{"compound": "Ta2ZrC3", "space_group": "P-3m1, no. 164", "method": "WC", "electronic DOS in a window of about ±0.2 eV centered on the Fermi energy [states/eV per atom]": 0.299}
{"compound": "ordered Mg0.2Zn0.8O(100)", "space_group": "I-4, no. 82", "system": "7.2 Å film", "method": "DFT (PBE)", "computed bandgap [eV]": 1.4, "experimental value": "Mg0.2Zn0.8O (wurtzite, P63mc): band gap = 3.58 eV (film, 300 K, UV-Vis transmittance and reflectance)"}